Compound  Symmetry  System  Theory  Remark  Theoretical energy band gap [eV]  experimental value
monoclinic Rb2TeO3  C2/m, #12  -  HSE06  -  4.84  -
rhombohedral HgIn4P4S  R3m, #160  -  HSE06  -  1.13  -
monoclinic Cu2ZnGeTe2S2  C2, #5  -  HSE06  -  1.02  -
orthorhombic Ti3SiC  Cmcm, #63  -  r2SCAN  -  0.00  -
Sr4Zr3TiO12  P-1  -  HSE06  -  4.24  -
rhombohedral K3Tl3SnO8  R-3m, #166  -  HSE06  -  2.30  -
rhombohedral MgZrN2  R-3m, #166  -  HSE06  -  2.08  -
rhombohedral BiZnO3  R3, #146  -  G0W0 with spin-orbit coupling  -  1.54  -
monoclinic Hf24Ge24N  Pm, #6  without spin polarization  r2SCAN  -  0.00  -
orthorhombic HfPtSi  Pnma, #62  -  PBEsol  -  0.00  -
orthorhombic Al2GeS  Pna21, #33  -  HSE06  -  2.17  -
rhombohedral Ba2NF  R-3m, #166  -  HSE06  -  1.91  -
tetragonal CrTaO4  I41md, #109  -  r2SCAN  -  2.22  CrTaO4 (alloy, P42/mnm): band gap = 2.82 eV (UV-vis diffuse reflectance)
half-Heusler LiMgSb  F-43m, #216  -  HSE06  -  1.66  -
Ga2Se5  C2/m  -  DD-RSH-CAM with spin-orbit coupling  -  2.04  -
monoclinic LaTaO4  P21/c  -  HSE06  -  5.12  -
Ho8Cu9Pb7  Fmm2  no spin  r2SCAN  4f levels left out  0.00  -
orthorhombic MnFe14Co  Cmmm, #65  -  r2SCAN  -  0.00  -
Sr3Zr2O7  I4/mmm  -  HSE06  -  4.78  -
cubic TaRu3H  Pm-3m, #221  -  r2SCAN  -  0.00  -
VTe2  P-3m1  -  r2SCAN+rVV10  -  0.00  -
L21 Pd2TiIn  -  -  r2SCAN  -  0.00  -
ordered inverse spinel Zn2SnO4  P4122, #91  -  HSE06  -  3.26  -
hexagonal CaIn2P2  P63/mmc, #194  -  DD-RSH-CAM with spin-orbit coupling  -  1.17  -
tetragonal GaSiO3  I41/a, #88  -  r2SCAN  -  3.72  -
triclinic HoAu3(NO2)4(NO3)16  P-1, #2  -  HSE06+D3  4f levels left out  3.48  -
tetragonal CdZn4Te5  I-4, #82  -  G0W0 with spin-orbit coupling  -  2.09  -
orthorhombic BaAl2Te2Se2  Cccm, #66  -  HSE06  -  2.90  -
Ag2ZnSnSe2S2  P1  -  r2SCAN+rVV10  -  0.68  -
orthorhombic CuCdAlTe3  C2221, #20  -  r2SCAN+rVV10  -  1.37  -
Lu3Pt4  R-3  -  r2SCAN+rVV10  -  0.00  -
monoclinic Ba16ThTi7Se32  Cm, #8  -  HSEsol  -  2.43  -